Computed values

Compound & Symmetry & Case & Theory & Remark & Result & measured \\
\hline
AuBiSSe & R3m, rhombohedral & pressure: 3 GPa & HSE06@PBE & - & calculated energy band gap 1.5 eV & - \\
O$_4$SiTi & P6$_3$mc, hexagonal & under biaxial strain of +1% in the (0001) plane, other dimensions fixed & PBEsol & - & calculated energy band gap 4.0 eV & - \\
As$_5$Ga$_6$P & P3m1, trigonal & biaxially strained by -1.2% in the (10$\bar{1}$0) plane & r2SCAN & - & electron effective mass 0.16 m_e & - \\
ordered AgIn$_{0.5}$Al$_{0.5}$O$_2$ & P$\bar{6}$m2, hexagonal & - & MACE-MPA-0+D3(BJ) (machine-learned potential) & without LO-TO splitting & highest-frequency Γ mode without LO–TO splitting 648 1/cm & - \\
α-cristobalite GeO$_2$ & - & biaxially strained by +1% in the (001) plane & MACE-MPA-0 (machine-learned potential) & - & volume 16 Å³/atom & unstrained GeO2 (P42/mnm): volume = 9.23 Å³/atom (diffraction) \\
Sn4Ge3C & P-43m & - & PBEsol & - & volume 25 Å³/atom & - \\
hcp La & - & biaxially strained by -1.6% in the (0001) plane & revPBE+D3(BJ) & doubtful & strain energy 3.062 meV per atom & - \\
PSbScTa & P$\bar{6}$m2, hexagonal & +2.4% axial strain in the [0001] direction & PBEsol & - & calculated energy band gap 0.0 eV & - \\
PbSnSSe & Pmm2 & -1.5% biaxial strain in the (001) plane & PET-OMat-S (machine-learned potential) & - & lowest Γ-point phonon frequency excluding acoustic modes (imaginary reported as negative) 36.96 1/cm & - \\
BaCaSn2O6 & Pm & - & SevenNet-l3i5 (machine-learned potential) & - & volume 14 Å³/atom & - \\
ordered Sn$_{0.125}$Si$_{0.375}$Ge$_{0.5}$ & Amm2, orthorhombic & sheared by +2.4% between the [100] and [001] axes & PET-OMat-S (machine-learned potential) & - & strain energy 2.366 meV per atom; τ 1.291 GPa & - \\
Co$_2$Y & Fd$\bar{3}$m, cubic & at the lattice parameters of ZrCo$_2$ & PBEsol & - & maximum atom-resolved spin moment 0.000 μB & - \\
Sr2PbTiO6 & P4/mmm & - & SevenNet-l3i5 (machine-learned potential) & - & volume 14 Å³/atom & - \\
AlCuLa$_2$ & P4/mmm, tetragonal & -1% axial strain in the [001] direction & PBEsol & - & DOS within ~0.2 eV of E$_F$ 0.880 states/eV per atom; average v$_F$ 3.172 10⁵ m/s & - \\
AlB$_3$Ga$_2$N$_6$ & P3m1, trigonal & - & PBE & doubtful: it includes the strain energy of another functional's geometry & formation enthalpy -0.4 eV atom⁻¹ & - \\
O$_2$Si & Pna2$_1$, orthorhombic & biaxially strained by -1.5% in the (001) plane & HSE06@PBE & - & calculated energy band gap 7.5 eV & unstrained O2Si (amorphous, fused silica): band gap = 9.0 eV (298 K) \\